r2SCANh run on InGaSe3 [P61] finished: cell volume per atom = 27.2 Å^3/atom
PBEsol run on half-Heusler NbCoSb [F-43m] finished: cell volume per atom = 17.1 Å^3/atom
r2SCAN run on CaMg2F6 [P-31m] finished: cell volume per atom = 12.5 Å^3/atom
r2SCAN run on Y4Mg3Ir2 [#10] finished: cell volume per atom = 25.0 Å^3/atom
r2SCAN run on La5Sn4 [Cmce] finished: cell volume per atom = 33.9 Å^3/atom; vs experimental value: La5Sn4 (Pnma): volume = 32.83 Å³/atom (diffraction)
HSE06 run on CdS (cadmium sulphide) [#186] finished: cell volume per atom = 25.5 Å^3/atom; vs experimental value: CdS (F-43m): volume = 24.81 Å³/atom (diffraction)
r2SCAN run on Zn2Al2S5 [#4] finished: cell volume per atom = 20.8 Å^3/atom
r2SCAN+U run on Li4Mn3Ti5O16 [P1] finished: cell volume per atom = 10.7 Å^3/atom